| compound | symmetry | case | functional | remark | result | experimental value |
|---|---|---|---|---|---|---|
| TlNiO3 | Pnma | - | HISS | - | total magnetic moment per atom 0.20 μ_B/atom | - |
| ZrNiSi (0 0 1) surface | I4/mmm, tetragonal | 12.9 Å thick | r2SCAN+rVV10 | doubtful: it includes the strain energy of another functional's geometry | surface energy 2.05 J m-2 | - |
| Ag<sub>3</sub>As<sub>2</sub>O<sub>8</sub> | P-1, triclinic | - | OFR2 | - | DOS within ~0.4 eV of E<sub>F</sub> 0.327 states/eV per atom | - |
| wurtz-stannite MgCu<sub>2</sub>SiS<sub>4</sub> | - | Ag incorporated on the Mg sublattice, site fraction 1/4 | DFT-HSE06 | - | calculated largest eigenvalue gap in the neighborhood of the Fermi level 2.996 eV; calculated energy of the lowest unoccupied state relative to the highest occupied state 0.000 eV | undoped MgCu2SiS4 (Pmn21): band gap = 3.2 eV (powder, UV/Vis/NIR diffuse reflectance) |
| BaZn3Ga4 | P4/mmm | neutral Ga vacancy, 32-atom cell | DFT-r2SCAN | - | average outward breathing displacement of the defect's nearest neighbours -0.433 Å; maximum host-atom displacement Δr<sub>max</sub> 1.107 Å | - |
| CaSnF<sub>6</sub> | Fm-3m, cubic | - | DFT-HSE06 | - | calculated direct band gap 8.028 eV | - |
| PbCdZn<sub>2</sub>Se<sub>4</sub> | I-4, tetragonal | - | MACE-MPA-0+D3(BJ) (machine-learned potential) | - | min. optical phonon freq. at Γ (imag. as negative) 27.86 cm-1 | - |
| SrScCuTe<sub>3</sub> (1 1 0) surface | Cmcm, orthorhombic | 12.1 Å thick | r2SCAN+rVV10 | - | conduction band minimum below the vacuum level 3.73 eV | - |
| BaBiO3 | P-1 | Ge substituting for Bi (site 2 of 2), 1 in 6 | DFT-PBEsol | - | lattice constant a 6.034 Å; unit-cell edge length b 6.039 Å; cell length c 6.056 Å; avg. dopant–NN distance (6 neighbors) 1.967 Å; relative change in volume per atom -4.423 % | - |
| hafnium orthosilicate | I4<sub>1</sub>/amd, tetragonal | Cu incorporated on the Hf sublattice, site fraction 1/8 | SOGGA | doubtful: the cell isn't fully relaxed | substitution energy E<sub>sub</sub> 13.50 eV | - |
| Fe<sub>7</sub>Co<sub>5</sub>Ni<sub>2</sub> | P4/mmm, tetragonal | - | DFT-PBEsol | - | DOS within ~0.4 eV of E<sub>F</sub> 1.026 states/eV per atom; spin polarisation in the vicinity of the Fermi level -70.71 %; largest atomic spin magnetic moment 2.766 μB | - |
| Cs<sub>2</sub>K<sub>4</sub>I<sub>5</sub>Br | Amm2, orthorhombic | - | MS-PBEl | doubtful: it includes the strain energy of another functional's geometry | formation energy from the elements -1.63 eV atom⁻¹ | - |
| Ni<sub>7</sub>Ge | P-6m2, hexagonal | - | DFT-PBEsol | - | formation energy from the elements -0.13 eV atom⁻¹ | - |
| TaVPt<sub>4</sub>Ni<sub>2</sub> | C222, orthorhombic | - | r2SCAN+rVV10 | doubtful: it includes the strain energy of another functional's geometry | enthalpy of mixing ΔH<sub>mix</sub> from the I-4m2 end members TaPt<sub>2</sub>Ni and VPt<sub>2</sub>Ni 0.381 meV atom⁻¹ | - |
| MgPd14Sb | P4/mmm | In substituting for Pd (site 1 of 5), 1 in 28 | BLYP | - | DOS within ~0.4 eV of E<sub>F</sub> 1.021 states/eV per atom | - |
| Y<sub>5</sub>CuIn<sub>4</sub> | P4/mmm, tetragonal | - | PET-OMat-S (machine-learned potential) | - | min. optical phonon freq. at Γ (imag. as negative) 39.32 cm-1 | - |
| Zr3Mn3Ir3SiGe2 | Imm2 | - | DFT-PBEsol | doubtful | effective mass of electrons 1.56 m_e | - |
| Ca2AuN | Cmcm, no. 63 | (110) facet, 10.3 Å film | DFT (LDA) | - | ionization energy 2.79 eV | - |
| Sc<sub>6</sub>CoAg<sub>2</sub> | Amm2, orthorhombic | neutral vacancy on the Ag sublattice, 27-atom supercell | HISS | - | DOS within ~0.4 eV of E<sub>F</sub> 0.923 states/eV per atom | - |
| SrPdP | Amm2, orthorhombic | - | WC | - | DOS within ~0.4 eV of E<sub>F</sub> 0.489 states/eV per atom | - |
| Sr2CuP2O8 | C2/m | Si substituting for P, 1 in 4 | DFT-HSE06 | not the ground state; doubtful | calculated largest eigenvalue gap in the neighborhood of the Fermi level 2.231 eV | - |
| SrMnTeO<sub>6</sub> | P312, trigonal | - | r2SCAN+rVV10 | doubtful: it includes the strain energy of another functional's geometry | formation energy from the elements -2.11 eV atom⁻¹ | - |
| Mo2Ru5 | R-3m | (11-20) surface, 6.7 Å film | DFT-PBEsol | - | WF 4.42 eV | - |
| AgIn8 | I4/mmm | (101) surface, 8.2 Å film | DFT-r2SCAN | - | mean nearest-neighbour (NN) spacing 2.955 Å; slab thickness d between the centres of the outermost atoms 6.287 Å; minimum interatomic distance 2.924 Å | - |
| L21 TiCu<sub>2</sub>In | - | neutral vacancy on the In sublattice, 32-atom supercell | DFT-PBEsol | - | DOS within ~0.4 eV of E<sub>F</sub> 0.498 states/eV per atom | - |
| CsKSiF<sub>2</sub>Br<sub>2</sub>Cl<sub>2</sub> | F222, orthorhombic | - | MS2 | doubtful: it includes the strain energy of another functional's geometry | enthalpy of mixing ΔH<sub>mix</sub> from the Fmmm end members Cs<sub>2</sub>SiF<sub>2</sub>Br<sub>2</sub>Cl<sub>2</sub> and K<sub>2</sub>SiF<sub>2</sub>Br<sub>2</sub>Cl<sub>2</sub> 12.54 meV atom⁻¹ | - |
| GaAlSb2 | C222 | neutral H interstitial, 24-atom cell | DFT-PBEsol | - | calculated largest eigenvalue gap in the neighborhood of the Fermi level 0.292 eV; calculated energy of the lowest unoccupied state relative to the highest occupied state 0.000 eV | - |
| AgNb3O8 | Cm | S substituting for O (site 7 of 8), 6.25% S | DFT-HSE06 | - | calculated largest eigenvalue gap in the neighborhood of the Fermi level 3.167 eV; calculated energy of the lowest unoccupied state relative to the highest occupied state 3.167 eV | - |
| Sr2Bi2O5 | P21/m | Mg substituting for Bi (site 1 of 2), 1 in 8 | DD-RSH-CAM | doubtful | calculated largest eigenvalue gap in the neighborhood of the Fermi level 2.183 eV | - |
| YbCu<sub>4</sub>Cd | F-43m, cubic | neutral Yb antisite on the Cd site, 24-atom supercell | DFT-r2SCAN | doubtful: the average over energy may be far from the value at the Fermi level itself, and can even change the other way | DOS within ~0.4 eV of E<sub>F</sub> 2.076 states/eV per atom | - |
| YPd<sub>4</sub>Au<sub>3</sub> | Pmma, orthorhombic | Ag incorporated on the Pd sublattice (site 1 of 2), site fraction 1/16 | MACE-MPA-0 (machine-learned potential) | - | substitution energy E<sub>sub</sub> 0.38 eV | - |
| Ti<sub>2</sub>NbC | - | thin film exposing the (100) face, around 10 Å in thickness, indices relative to the ordered structure's axes, outermost Ti exchanged for Al | DFT-r2SCAN | - | calculated band gap E<sub>g</sub> 0.00 eV | - |